hybrid DFT (HSE06) gives Li2PbGeCl6 in #146 a lattice constant a of 6.918 Å, a lattice constant c of 18.63 Å, a density of 3.268 g/cm³ and a mean distance to the nearest neighbour of 2.453 Å.

hybrid DFT (HSE06) gives Cr3Si in #223 (-2.4% biaxial strain in the (001) plane) (remark: without LO-TO splitting) a highest zone-center phonon frequency of 485 cm⁻¹.

DFT (PBEsol) predicts that Mo2CuRuNi2Ga2 in #21 has a density of 9.785 g/cm³, a mean distance to the nearest neighbour of 2.603 Å, a lattice constant a of 5.296 Å, a lattice constant b of 7.396 Å, a lattice constant c of 5.314 Å and a mean distance from the Mo site to its 12 nearest neighbours of 2.641 Å.

DFT-LDA predicts that CsMgAs in #12 (remark: doubtful: it includes the strain energy of another functional's geometry) has a formation energy of -0.69 eV per atom.

DFT (r2SCAN) predicts that CsNaSeF6 in #149 has a lowest optical phonon at the zone centre (negative if imaginary) of 43.33 cm⁻¹, a mean electronic relative permittivity of 2.081, a long-wavelength refractive index (mean over directions) of 1.443 and a birefringence (extraordinary less ordinary index) of -0.004.

PET-OMat-S (machine-learned potential) predicts that NiPdZn2As2 in #115 (remark: without LO-TO splitting) has a highest zone-center phonon frequency of 218 cm⁻¹.

SevenNet-l3i5 (machine-learned potential) gives MnBeGeSiAs4 in #82 an elastic constant C44 of 28.27 GPa, a highest zone-centre vibration of the computed cell of 404.0 cm⁻¹, an energy of mixing from Be2GeSiAs4 and Mn2GeSiAs4 in the I-4 structure of 20.82 meV/atom, a Poisson's ratio (Hill average) of 0.352, a longitudinal speed of sound in a polycrystal of 4.739 km/s and a transverse speed of sound in a polycrystal of 2.261 km/s.

r2SCAN+D3(BJ) gives CuSiO3 in Pmma (-1% biaxial strain in the (001) plane) (remark: not the ground state) a lowest optical phonon at the zone centre (negative if imaginary) of 46.87 cm⁻¹.

DFT (r2SCAN) predicts that Sc2Co3Ga in #166 (-0.5% uniaxial strain along [1-100]) (remark: without LO-TO splitting) has a highest zone-center phonon frequency of 342 cm⁻¹.

DFT (PBEsol) predicts that KAuCl2 in #166 has an elastic constant C11 of 11.19 GPa, an elastic constant C12 of 8.16 GPa, an elastic constant C13 of 10.81 GPa, an elastic constant C33 of 24.03 GPa and an elastic constant C44 of 0.36 GPa.

r2SCAN+D3(BJ) gives Mg4ZnSe5 in #87 a volume of 19.8 Å³ per atom.

Stillinger-Weber (force field) gives Cd6SSe4Te in #156 a shear modulus (Hill average) of 29.28 GPa, a Young's modulus (Hill average) of 73.90 GPa, an elastic constant C11 of 90.83 GPa, an elastic constant C12 of 32.80 GPa, an elastic constant C13 of 29.95 GPa and an elastic constant C33 of 99.01 GPa.

DFT (r2SCAN) gives AlGa3O4 in #5 a volume of 13.2 Å³ per atom.

TPSS predicts that chalcopyrite ZnGeN2 (remark: doubtful: it includes the strain energy of another functional's geometry) has a formation energy of -0.15 eV per atom.

DFT (PBEsol) predicts that TiCoCuGa in #216 (at 4 GPa) (remark: without LO-TO splitting) has a highest zone-center phonon frequency of 273 cm⁻¹.

SevenNet-l3i5 (machine-learned potential) predicts that ZnSe in P63/mmc has a volume of 19.4 Å³ per atom. In experiments on ZnSe (F-43m), the volume is 22.76 Å³/atom (diffraction).

DSH predicts that SrBiAsO6 in #149 (+2.4% biaxial strain in the (0001) plane) has a calculated band gap of 4.26 eV.

DFT (PBEsol) gives Ti2NbMoSi4 in Pmm2 a density of states within about 0.2 eV of the Fermi level of 0.535 states/eV per atom.

DFT-LDA predicts that Ba2AlNbO6 in #225 (remark: doubtful: it includes the strain energy of another functional's geometry) has a formation energy of -3.35 eV per atom.

DFT (PBEsol) predicts that GaAl5As6 in #25 (remark: without LO-TO splitting) has a highest zone-center phonon frequency of 378 cm⁻¹.

rev-vdW-DF2 predicts that MgZnSi2Sb3P in #1 (remark: doubtful: it includes the strain energy of another functional's geometry) has an energy of mixing from MgZnSi2P4 and MgZnSi2Sb4 in the I-4 structure of 26.52 meV/atom.

DFT (r2SCAN) predicts that Ga2AlBSb4 in #156 (remark: without LO-TO splitting) has a highest zone-center phonon frequency of 529 cm⁻¹.

DFT (r2SCAN) predicts that PbSn2ZnSe3S in #8 has a mean electronic relative permittivity of 10.06 and a long-wavelength refractive index (mean over directions) of 3.172.

r2SCAN+SOC predicts that Mg2Ir3Sb in P-3m1 has a volume of 15.4 Å³ per atom.

MACE-MPA-0 (machine-learned potential) predicts that Ni4AgSb in #12 has a formation energy of 0.05 eV per atom.

DFT (PBEsol) predicts that PbO in #44 (-0.8% biaxial strain in the (001) plane) has a calculated smallest direct gap of 1.361 eV. Measurements on unstrained PbO (P4/nmm) find a smallest direct gap of 2.84 eV (300 K, optical absorption).

hybrid DFT (HSE06) predicts that CsCl-type MnRh (+2.4% biaxial strain in the (110) plane) has a density of states within about 0.2 eV of the Fermi level of 0.415 states/eV per atom, a spin polarisation near the Fermi level of -7.35 %, a largest spin moment on one atom of 4.332 μB, an energy relative to the unstrained cell of 14.05 meV/atom and a mean in-plane stress, positive in tension of 5.965 GPa. As measured, unstrained MnRh (tetragonal CuAu (L1_0) type, P4/mmm) has an ordered moment of 2.3 μB (for Mn, 77 K, neutron diffraction).

mBEEF gives La2SiO5 in I41/amd a volume of 16.9 Å³ per atom.

hybrid DFT (HSE06) gives CuSc2O in R3m (-3% biaxial strain in the (0001) plane) a volume of 14.2 Å³ per atom.

r2SCAN+rVV10 predicts that BaPbMo2O6 in #225 has a formation energy of -2.22 eV per atom.

MACE-MPA-0 (machine-learned potential) predicts that NaAgTe in #67 (remark: doubtful: it relaxed to a cell whose proportions differ from the given one's by over 8%) has a bulk modulus of 15 GPa.

PBEsol+D3(BJ) gives Ga6PAs5 in P3m1 a calculated band gap of 0.61 eV.